Simulation summary

Within HISS+SOC, Cl6PbRb2 (P-3m1) is found to have an atomic volume of 31.1 Å^3/atom. Measurements on Cl6PbRb2 (Fm-3m) find a volume of 29.43 Å³/atom (diffraction).